First-principles data

At the HSE06 level, MgHg4O5 (I4/m) shows a computed band gap of 0.00 eV. At the HSEsol level, NiCu2Sn4 (C2/m) shows a computed band gap of 0.00 eV. According to HSE06, Ac4Cu2Ag2O4SeS3 (Fmm2) has a computed band gap of 2.37 eV. At the LDA level, Co2AgAl3 (P4/mmm) shows a computed band gap of 0.00 eV. According to PBE0, Zn3CdSTe3 (R3m) has a computed band gap of 2.33 eV. According to HSE06, a (110)-oriented monoclinic V6C5 surface (C2/m) (12.5 Å thick layer) has a computed band gap of 0.00 eV. In the lab, bulk V6C5 (phase not stated) shows a band gap of 0 eV (metallic, no gap). At the LDA level, a (100)-oriented HfCuGe2 surface (P4/nmm) (5.6 Å thick layer) shows a computed band gap of 0.00 eV. As measured, bulk HfCuGe2 (P4/nmm) has a band gap of 0 eV (a metal, no gap). At the HISS+SOC level, a 2D sheet of Mo2Se3Te (C2/m) (1-layer) shows a computed band gap of 1.74 eV. When Mo2Se3Te (alloy, P63/mmc) is measured, the optical gap is 1.42 eV (1 layer, photoluminescence peak).